NbRhGe [F-43m, cubic]
functional: PET-OMAD-S (machine-learned potential)
lowest optical phonon frequency at Γ (imaginary shown as negative): 205.8 cm⁻¹
mean phonon thermal conductivity κ_ph at a temperature of 300 K: 32.35 W/m-K
isotropic average of the lattice thermal conductivity tensor at 300 K in the absence of isotopic disorder: 34.49 W/m-K

AgZnGaSe3 [Cm]
functional: PBEsol
lowest optical phonon frequency at Γ (imaginary shown as negative): 34.81 cm⁻¹
mean phonon thermal conductivity κ_ph at a temperature of 300 K: 2.712 W/m-K
isotropic average of the lattice thermal conductivity tensor at 300 K in the absence of isotopic disorder: 2.736 W/m-K

BaSr2S3 [Immm, orthorhombic]
functional: HSEsol
calculated minimum direct band gap: 3.305 eV
reciprocal of the direction-averaged inverse hole effective mass: 0.521 m0
Voigt–Reuss–Hill shear modulus: 32.16 GPa
E_Hill: 80.01 GPa
Poisson's ratio ν_H in the Hill approximation: 0.244
longitudinal wave velocity of the polycrystalline aggregate: 4.886 km s⁻¹

SrCuSb [P-6m2]
functional: LDA
Debye temperature (elastic): 277.7 K
lab value: SrCuSb (P63/mmc): Debye temperature = 279 K (polycrystal, from elastic constants, from room-temperature ultrasonic sound velocities)